Calculated properties

| Compound | Symmetry | Method | Cell volume per atom [Å3/atom] | measured |
|---|---|---|---|---|
| monoclinic Ge3F8 | P2_1/c, no. 14 | r2SCAN+rVV10 | 13.0 | - |
| tetragonal Zr8Rh4PdCu3Sn8 | P-4, no. 81 | DFT (r2SCAN) | 20.7 | - |
| Sr2ScRuO6 | P21/c | DFT (r2SCAN) | 12.7 | - |
| tetragonal K4PtSn9 intermetallic | I4mm, no. 107 | r2SCAN+rVV10 | 37.0 | - |
| triclinic Ag4AuRu3(SO4)8 | P-1, no. 2 | DFT (r2SCAN) | 13.0 | - |
| rhombohedral gadolinium magnesium zirconium oxide Gd2MgZrO6 | R3, no. 146 | hybrid DFT (HSE06) | 13.0 | - |
| trigonal gallium chromium selenide GaCrSe3 | P31c, no. 159 | r2SCAN+rVV10 | 23.1 | GaCrSe3 (Pnma): volume 23.41 Å³/atom (diffraction) |
| tetragonal Ta5H4S2 | I4/mmm, no. 139 | DFT (r2SCAN) | 11.7 | - |
| Co2PdTe6 | P-31m | r2SCAN+rVV10 | 23.1 | - |
| monoclinic B37N35 | Cm, no. 8 | DFT (r2SCAN) | 9.2 | - |
| monoclinic ordered HfNI0.5Br0.5 | P2_1/m, no. 11 | DFT (r2SCAN) | 23.8 | - |
| Ba3W2O9 | R-3c | r2SCAN+rVV10 | 14.6 | volume 14.80 Å³/atom (diffraction) |